Simulation summary

PbSb2O6 (P-31m) / hybrid DFT (HSE06) / calculated E_gap: 3.47 eV [experiment: band gap 3.54 eV (powder, UV-vis diffuse reflectance)]
Ca₂TiGeO₆ (P2₁/c, No. 14) / DFT (r2SCAN) / V/N: 10.8 Å3/atom